Crystal, Symmetry, Theory, Formation energy [eV per atom], measured
orthorhombic perovskite barium cerate, Pnma, DFT-PBE, -3.16, "formation enthalpy -1690 kJ/mol (298.15 K, solution calorimetry in HCl + KI)"